First-principles data

compound	symmetry	theory	G_iso [GPa]	Young's modulus (isotropic average) [GPa]	Poisson's ratio of a randomly oriented polycrystal	elastic tensor component C11 [GPa]	elastic tensor component C12 [GPa]	elastic tensor component C13 [GPa]	lab value
defect stannite In2HgTe4	-	DFT (LDA)	16.1	41.6	0.288	46.8	29.9	24.2	C11 = 43.1 GPa (defect stannite, single crystal, 77 K or room temperature, ultrasonic pulse superposition), C12 = 25.4 GPa (defect stannite, single crystal, 77 K, ultrasonic), C13 = 21.8 GPa (defect stannite, single crystal, ultrasonic pulse superposition)
zinc-blende BP	F-43m	revTPSS	163	368	0.128	341	76.9	76.9	shear modulus = 136 GPa, Young's modulus = 324 GPa, Poisson's ratio = 0.19, C11 = 354 GPa (single crystal, picosecond interferometry at room temperature), C12 = 100 GPa (zincblende, 298 K, Brillouin scattering)
211 MAX phase AlNb2C	-	PBE0	131	316	0.208	337	85.9	113	shear modulus = 117 GPa, Young's modulus = 286 GPa (polycrystal, ultrasonic speeds of sound), Poisson's ratio = 0.21
wurtzite copper hydride	-	rev-vdW-DF2	32.7	89.2	0.366	155	90.5	88.2	-